DFT results

r2SCAN meta-GGA gives the (110) surface of Tl₂Cu₂SnTe₄ in Ibam, #72 (remark: perhaps lowered by a distortion) a specific surface energy of 0.17 J/m^2.

HSE06 hybrid DFT gives beta-GaSe in P63/mmc a computed E_gap of 1.71 eV. Measurements on GaSe (P63/mmc) find a band gap of 2.0 eV.

r2SCAN+U gives CaCo₂F₆ in P3̄1m, #162 a formation energy of -2.97 eV/atom.

r2SCAN+rVV10 gives the (001) surface of Ag2CdGeTe3Se in Cm (remark: may be polar) a specific surface energy of 0.59 J/m^2.

Boltzmann equation in the hybrid HSE06 gives spinel MgRh2O4 in Fd-3m (temperature: 300) an average lattice thermal conductivity at 300 K from the Boltzmann transport equation (HSE06) of 70.57 W m⁻¹ K⁻¹, a κ_L along the lowest-κ direction at 300 K (HSE06, BTE) of 70.57 W m⁻¹ K⁻¹, a max/min LTC anisotropy at 300 K (DFT-HSE06 + BTE) of 1.00, a mean frequency-normalised phonon linewidth at 300 K from HSE06 Boltzmann transport of 0.50 % and a κ_C/(κ_P + κ_C) at 300 K (phonon BTE, HSE06) of 1.00 %.

r2SCAN+rVV10 gives MgInGaS₄ in I4̄, #82 a density of 3.46 g cm⁻³, an E_hull (compound itself excluded from the hull) of 39 meV/atom and a cohesion energy of 3.86 eV/atom.

r2SCAN meta-GGA gives the (130) surface of Ti₃GeN in Cmcm, #63 a specific surface energy of 1.71 J/m^2.

r2SCAN meta-GGA predicts that the (01-1) surface of Ag3Mo3O9(AsO4) in P-1 has an IP of 6.47 eV.

r2SCAN meta-GGA predicts that the (01-12) surface of Mg2CoZn3 in R-3m has a specific surface energy of 1.29 J/m^2.

DFT (PBEsol) predicts that AgZn₂InTe₄ in I4̄2m, #121 (temperature: 300) has a phonon thermal conductivity κ_ph in the best heat-conducting direction at 300 K (Boltzmann transport, PBEsol functional) of 4.48 W m⁻¹ K⁻¹, an average lattice thermal conductivity of the isotopically pure crystal at 300 K (BTE, PBEsol) of 4.42 W m⁻¹ K⁻¹, a τ_4ph⁻¹/τ_tot⁻¹ of heat-carrying modes (300 K, BTE, PBEsol) of 21.9 %, a mean free path at which the normalised cumulative κ_ph reaches 0.5 at 300 K in PBEsol BTE calculations of 134.4 nm, a κ_lat (a axis, 300 K, PBEsol BTE) of 4.48 W m⁻¹ K⁻¹ and a BTE-calculated LTC parallel to the b axis at 300 K using the PBEsol functional of 4.48 W m⁻¹ K⁻¹.

r2SCAN+rVV10 gives LaRhS3 in Pnma a density of 5.80 g cm⁻³, an E_hull (compound itself excluded from the hull) of 2 meV/atom and a cohesion energy of 5.45 eV/atom.

strained cells' levels (r2SCAN, without spin-orbit coupling) gives Ag₂CdGeTe₄ in Pc, #7 (temperature: 600, bands: hse06, carriers: holes, doping: 19) a DP constant for holes of 2.7 eV.

DD-RSH-CAM predicts that Ti₈O₁₃ in R3̄, #148 has a computed E_gap of 0.51 eV.

AMSET (on r2SCAN's bands) predicts that Mg₂CdO₃ in P3̄m1, #164 has a photodiode electron mobility μ_n of 175.8 cm²/(V s) and a photodiode hole mobility μ_h of 10.1 cm²/(V s).

r2SCAN meta-GGA gives NbW₄ in C2/m, #12 a formation energy of -0.05 eV/atom.

HSE06 hybrid DFT gives Lu₂CdO₄ in Pnma, #62 a computed E_g^dir of 3.39 eV.

r2SCAN+rVV10 gives V3Co in Pm-3n a volume per atom of 12.2 A^3/atom.

HSE06 with independent particles, at long wavelengths gives MnSiO₃ in C2/c, #15 a long-wavelength birefringence in the independent-particle approximation with HSE06 bands of 0.026 and a zero-frequency refractive index n(0) from HSE06 bands in the IPA of 1.69. In the lab, MnSiO3 (rhodonite, P-1) shows a size of the birefringence of 0.014 (natural gem mineral) and a refractive index of 1.72 (single crystal, at 589 nm, mean of the principal indices).

Boltzmann equation in r2SCAN+rVV10 predicts that Li₃As in P6₃/mmc, #194 (remark: relaxed again to a volume 10% larger than its try's) has a relative coherence contribution to the lattice thermal conductivity at 300 K (BTE, r2SCAN) of 10.09 %, a lattice thermal conductivity anisotropy ratio κ_max/κ_min at 300 K (BTE, r2SCAN) of 1.03, a 300 K lattice thermal conductivity (LTC) in the lowest-κ direction from r2SCAN Boltzmann transport calculations of 3.44 W m⁻¹ K⁻¹, a mean relative spectral width of the phonon modes at 300 K from Boltzmann transport theory at the r²SCAN level of 6.21 % and a κ_l,avg (300 K, phonon BTE, r2SCAN) of 3.50 W m⁻¹ K⁻¹.

HSEsol gives Cs₃MnF₇ in P4/mbm, #127 a formation energy of -2.84 eV/atom.

r2SCAN, from the optical spectrum gives Nb2Cr2C3 in Cmcm (wavelength: 633, thickness: 10) a free-carrier plasma frequency ω_p of 2.17 eV.

PBE0 gives Lu₂Zr₂O₇ in C2/m, #12 a net magnetization of 0.00 μ_B/atom.

r2SCAN meta-GGA gives ScNbO₄ in Cmcm, #63 a volume per atom of 11.9 A^3/atom.

r2SCAN+rVV10 predicts that In₂F₃ in C2/m, #12 has a volume per atom of 17.5 A^3/atom.